- trigonal BiSnIn2Au in P3m1: HISS volume 27 Å³ per atom
- ZnO in F-43m: LDA volume 11 Å³ per atom [experiment: ZnO (P63mc): volume 11.90 Å³/atom (298 K, diffraction)]
- orthorhombic disilicon dinitride oxide (Si2N2O) in Cmc21, +3% biaxial strain parallel to (001): PET-OMAD-S (machine-learned potential) volume 13 Å³ per atom [experiment: unstrained Si2N2O (Cmc21): volume 11.82 Å³/atom (diffraction)]
- stannite copper zinc germanium sulfide in I-42m: LDA volume 18 Å³ per atom
- Ca2Mg3Pd2 in C2/m, +2% biaxial strain in the (001) plane: PET-OMat-S (machine-learned potential) volume 24 Å³ per atom
- rhombohedral Zn4CdSe4Te in R3m, -0.8% biaxial strain parallel to (11-20): Stillinger-Weber (force field) volume 25 Å³ per atom
- orthorhombic NiPdSi2 in Pmm2: PBEsol volume 13 Å³ per atom
- trigonal CsGeO6I in P312: PBEsol volume 17 Å³ per atom
- orthorhombic lanthanum tantalate: PBEsol volume 14 Å³ per atom [experiment: volume 13.63 Å³/atom (diffraction)]
- orthorhombic Fe3Mn2 in Fmmm: MEAM (force field) volume 12 Å³ per atom
- monoclinic lead tetragermanate (PbGe4O9) in C2: r2SCAN+rVV10 volume 13 Å³ per atom [experiment: volume 12.59 Å³/atom (diffraction)]
- tetragonal Ga3InSc4Sr4 in I4mm: HSE06 volume 30 Å³ per atom